DFT-PBEsol gives LuCrO4 [I41/amd] (no spin) an atomic volume of 12.5 Å³/atom. In experiments on LuCrO4 (I41/amd), the volume is 12.71 Å³/atom (diffraction).